Computed values

Compound; Space group; System; measured; Theory; Remark; Volume [Å³ per atom]
Zr₂GeAs₃; P4̄m2, tetragonal; -; -; PET-MAD-S 1.6 (machine-learned potential); -; 19.2
CTe₂; Cmce, orthorhombic; external pressure of 4 GPa; -; r2SCAN+D3(BJ); -; 25.2
HfSrO₃; Cmcm, orthorhombic; uniaxial strain ε = -2% along [100]; -; HSE06; -; 20.7
Sn₃Hf₂S₄Se₆; P3m1, trigonal; +0.75% (0001) biaxial strain; -; r2SCAN+D3(BJ); -; 24.8
ZnBi2; P-3m1; -; -; PET-OMat-S (machine-learned potential); doubtful: it relaxed to a cell whose proportions differ from the given one's by over 8%; 28.6
Ni₂EuLaO₆; P4/mmm, tetragonal; -; -; PBEsol; -; 10.6
Ta; Im3̄m, cubic; -; volume = 18.06 Å³/atom (diffraction); r2SCAN; -; 18.0
SnGe5Pb2; Pmm2; -; -; rSCAN; -; 28.9